crystal, symmetry, method, remark, result, lab value
hexagonal La₂Sc₂Si₃, P-6m2, PET-OMAD-S (machine-learned potential), -, elastic constant C44 0.70 GPa, -
cubic LiCNi₃, Pm-3m, GGA-PBE, -, "elastic constant C44 27.81 GPa; largest spin moment on one atom 0.190 μB; Drude plasma energy (mean over directions) 3.131 eV; resistivity times mean free path, ρλ (mean over directions) 11.65 10⁻¹⁶ Ω m²; Poisson's ratio (Hill average) 0.358; longitudinal speed of sound in a polycrystal 6.132 km/s", -
InN, -, GFN1-xTB (tight binding), -, elastic constant C44 22.85 GPa; Poisson's ratio (Hill average) 0.335; Vickers hardness (empirical estimate) 4.314 GPa; longitudinal speed of sound in a polycrystal 4.326 km/s; transverse speed of sound in a polycrystal 2.157 km/s; elastic Debye temperature 277.9 K, "Knoop hardness 1140 kgf/mm², or 11.18 GPa (wurtzite), Debye temperature 660 K (calorimetric, fit over narrow temperature range, heat capacity Debye fit); InN (P63mc): C44 55 GPa (film, grazing-incidence inelastic x-ray scattering)"
rhombohedral Ga₆As, R-3m, PET-OMAD-S (machine-learned potential), -, elastic constant C44 20.88 GPa; Poisson's ratio (Hill average) 0.288; longitudinal speed of sound in a polycrystal 3.795 km/s; transverse speed of sound in a polycrystal 2.071 km/s; elastic Debye temperature 240.8 K, -
cubic Fe, Fm-3m, GGA-PBE, doubtful, elastic constant C44 241.7 GPa; Poisson's ratio (Hill average) 0.247; longitudinal speed of sound in a polycrystal 7.582 km/s; transverse speed of sound in a polycrystal 4.397 km/s; elastic Debye temperature 666.8 K, "Fe (856-layer polytype, Im-3m): Debye temperature 455 K (calorimetric, from temperature where cv = 2.856R); Fe (Im-3m): longitudinal speed of sound 5950 m/s (polycrystal, electrolytic); Fe (phase not stated): transverse speed of sound 3240 m/s, or 3.24 km/s (polycrystal, 293 K, isotropic, unbounded solid); Fe (α, Im-3m): Poisson's ratio 0.29 (298 K)"
trigonal GaAl₂H₉, P-3m1, PET-MAD-S 1.6 (machine-learned potential), -, elastic constant C44 56.89 GPa, -
trigonal HfWN₂, P3m1, PET-OMat-S (machine-learned potential), -, elastic constant C44 24.85 GPa; Poisson's ratio (Hill average) 0.420; longitudinal speed of sound in a polycrystal 4.596 km/s; transverse speed of sound in a polycrystal 1.707 km/s; elastic Debye temperature 242.5 K, -
trigonal HfTa₅C₆, P-3m1, PET-OMat-S (machine-learned potential), -, elastic constant C44 217.1 GPa; Poisson's ratio (Hill average) 0.244; longitudinal speed of sound in a polycrystal 6.231 km/s; transverse speed of sound in a polycrystal 3.625 km/s; elastic Debye temperature 531.9 K, -
rhombohedral Ga₄NP₃, R3m, PET-MAD-S 1.6 (machine-learned potential), -, elastic constant C44 51.40 GPa, -
L12 La₃In, Pm-3m, rVV10, -, elastic constant C44 22.83 GPa; Poisson's ratio (Hill average) 0.298; longitudinal speed of sound in a polycrystal 3.113 km/s; transverse speed of sound in a polycrystal 1.671 km/s; elastic Debye temperature 172.4 K, -
trigonal Te, P3₁21, DFT-LDA, doubtful, elastic constant C44 50.71 GPa; Poisson's ratio (Hill average) 0.239; longitudinal speed of sound in a polycrystal 3.338 km/s; transverse speed of sound in a polycrystal 1.956 km/s; elastic Debye temperature 205.5 K, "C44 31 GPa, Poisson's ratio 0.33 (hexagonal), longitudinal speed of sound 2610 m/s, transverse speed of sound 1.41 km/s (polycrystal, 98% dense, ultrasonic pulse-echo), Debye temperature 153 K (trigonal)"
tetragonal RuNiSi₄, P4/mmm, PET-OMat-S (machine-learned potential), -, elastic constant C44 57.48 GPa, -